Calculated properties

rVV10 run on In2MgSiO6 (R3, #146) finished: electron effective mass m* = 0.29 m_0
PBEsol run on ordered CdS0.6Se0.4 (Immm, #71) finished: E_f = -0.52 eV atom⁻¹
r2SCAN run on strontium scandate (Cmcm, #63) (remark: without LO-TO splitting) finished: highest-frequency Γ mode without LO–TO splitting = 666 1/cm
r2SCAN+rVV10 run on ZrV2S4Se2 (P-3m1), -1.5% biaxial strain in the (0001) plane finished: D(E) averaged from about 0.2 eV below to about 0.2 eV above EF = 0.327 states/eV per atom, spin polarization P close to the Fermi level = 82.98 %, maximum spin magnetic moment on a single atom = 1.242 μ_B, strain energy per atom = 4.199 meV atom⁻¹, mean in-plane stress (negative in compression) = -2.395 GPa
PBEsol run on AuCa2SrN (P4/mmm, #123) finished: E_f = -0.71 eV atom⁻¹
r2SCAN run on Ag4In3GaO8 (P-3m1) finished: lowest optical phonon frequency at Γ (imaginary shown as negative) = 15.51 1/cm, directionally averaged lattice thermal conductivity κL at 300 K = 9.926 W/(m·K), phonon thermal conductivity κph in the plane normal to c at 300 K = 8.774 W/(m·K), lattice thermal conductivity parallel to c (300 K) = 12.23 W/(m·K), average lattice thermal conductivity of the isotopically pure crystal at 300 K = 9.984 W/(m·K)
r2SCANh run on BiZnCsF6 (P312, #149), biaxially strained by -1% in the (10-10) plane finished: calculated bandgap = 5.76 eV
BEEF-vdW run on AuAg3V (Cmcm, #63) (remark: not the ground state; doubtful) finished: V/N = 17.5 A^3/atom
optB88-vdW run on Zn2MgO3 (Imm2, #44) finished: V/N = 12.3 A^3/atom
LAK run on Ba2ZnTe2F2 (P-4m2) finished: calculated bandgap = 2.14 eV
HSE06 run on Al3BNP3 (Cm, #8), under 4 GPa pressure finished: calculated Eg^dir = 0.944 eV
PBEsol run on NaHTe (C2) finished: average distance from the Te site to its first coordination shell = 1.693 angstrom
r2SCAN run on CaGeIn4O8 (R3m, #160) finished: static εr = 12.9
r2SCAN run on InGa2AsSb2 (Imm2, #44), +4.5% axial strain in the [001] direction finished: a-axis length = 4.262 angstrom, b-axis length = 4.284 angstrom, cell length c = 19.23 angstrom, density ρ = 5.418 g cm⁻³, ⟨dNN⟩ = 2.626 angstrom, smallest first-neighbour distance of indium = 2.676 angstrom
r2SCAN run on NiCaC (P42/mmc, #131) finished: V/N = 15.8 A^3/atom
LDA run on LaAl2SiSn (P3m1) finished: V/N = 23.4 A^3/atom
r2SCANh run on Mg5SSe4 (R3m) finished: calculated bandgap = 3.89 eV
PBEsol run on CdBeSe2 (Pmc21, #26) (remark: without LO-TO splitting) finished: highest-frequency Γ mode without LO–TO splitting = 519 1/cm
PET-MAD-S 1.6 (machine-learned potential) run on TiWCAs (P63mc) finished: elastic stiffness constant C44 = 149.8 GPa, Poisson's ratio (Voigt–Reuss–Hill average) = 0.268, isotropic aggregate VP = 5.893 km/s, transverse sound velocity vt of the polycrystalline aggregate = 3.320 km/s, Debye temperature derived from elastic moduli = 465.8 K
r2SCAN run on Al2In2NAs3 (Amm2, #38) finished: E_f = -0.39 eV atom⁻¹
r2SCAN run on ordered Ga0.5Al0.5N (I-42d, #122), biaxially strained by -0.75% in the (001) plane finished: a-axis length = 4.401 angstrom, cell length c = 8.947 angstrom, density ρ = 4.781 g cm⁻³, ⟨dNN⟩ = 1.900 angstrom, smallest first-neighbour distance of nitrogen = 1.882 angstrom, longest N bond length in the first coordination shell = 1.951 angstrom
PET-OMAD-S (machine-learned potential) run on Ba2TlRbCl6 (R3, #146) finished: bulk modulus B0 = 18 GPa
r2SCAN run on rock salt NaCl, biaxially strained by +2.4% in the (110) plane finished: V/N = 22.5 A^3/atom; vs lab value: unstrained NaCl (Fm-3m): volume 22.42 Å³/atom (295 K, diffraction)
r2SCAN run on ordered Al0.25In0.75P0.75Sb0.25 (Pm, #6) finished: V/N = 26.4 A^3/atom